First-principles data

K2B2S7 [P-1] was studied in HSE06, where its lattice constant a equals 6.949 Å, its lattice constant b equals 8.294 Å and its lattice constant c equals 10.57 Å.
L12 Fe3Pt [Pm-3m] was studied in r2SCAN, where its lattice constant a equals 3.745 Å, its density equals 11.46 g/cm³, its mean distance to the nearest neighbour equals 2.648 Å and its shortest distance between two atoms equals 2.648 Å. When it is measured, a = 3.727 Å.